Calculated properties

PET-OMat-S (machine-learned potential) run on TaCo2Al [#123] finished: ΔHf = -0.39 eV per atom
MACE-MPA-0 (machine-learned potential) run on TiN finished: atomic volume = 9.5 A^3/atom [experiment: volume 9.51 Å³/atom (diffraction)]
rev-vdW-DF2 run on WTe2, two-dimensional (2D) nanosheet finished: VBM depth below vacuum = 4.95 eV
DFT-r2SCAN run on NaMgSb [#129] (remark: doubtful: it includes the strain energy of another functional's geometry) finished: ΔHf = -0.65 eV per atom
PBE+D3(BJ) run on VGeSe4 [#164], (2,2) superlattice finished: ΔHf = -0.40 eV per atom
DFT-r2SCAN run on CdHgO2 [P3m1] finished: ΔHf = -0.70 eV per atom
PBE+D3(BJ) run on ScBiSe2Te, two-dimensional (2D) nanosheet, bilayer, parallel stacking, Te above subsurface Se (remark: doubtful) finished: electron affinity χ = 6.16 eV
PBEsol+D3 run on In4P2SbAs [#115], (1,1) superlattice finished: ΔHf = -0.13 eV per atom
SevenNet-l3i5 (machine-learned potential) run on Co2PtCu [#10] finished: Debye temperature (elastic) = 329.2 K
mBJ run on Zr2NiPtGe2 [#115], (1,1) superlattice finished: mh* (harmonic average over directions) = 0.499 m_0
rVV10 run on GeGaSbTe4, two-dimensional (2D) nanosheet, bilayer, parallel stacking, Te over Te finished: electronic density of states near the Fermi level (within about 0.2 eV) = 0.676 states/eV per atom, interlayer binding energy of the bilayer = 0.336 J m-2
rev-vdW-DF2 run on GeBi2Te4, two-dimensional (2D) nanosheet, bilayer, 0° twist, Te over deeper-lying Te finished: a-axis lattice constant = 4.343 Å, mean distance to the closest neighbouring atom = 3.042 Å, vertical height h between the lowest and highest atoms = 24.95 Å, distance between the centres of the two layers = 13.90 Å
optB86b-vdW run on InTe, two-dimensional (2D) nanosheet, bilayer, one layer rotated by 180°, Te directly above Te finished: calculated band gap Eg = 1.17 eV
PW91 run on RuOs [P-6m2], 1 + 1 superlattice finished: electronic density of states near the Fermi level (within about 0.4 eV) = 0.739 states/eV per atom
DFT-PBEsol run on PdFe2 [#139] finished: net magnetization = 1.97 Bohr magnetons per atom
SevenNet-0+D3(BJ) (machine-learned potential) run on PtSe2, two-dimensional (2D) nanosheet, bilayer, 0° twist, Se over deeper-lying Se finished: interlayer binding energy of the bilayer = 0.663 J m-2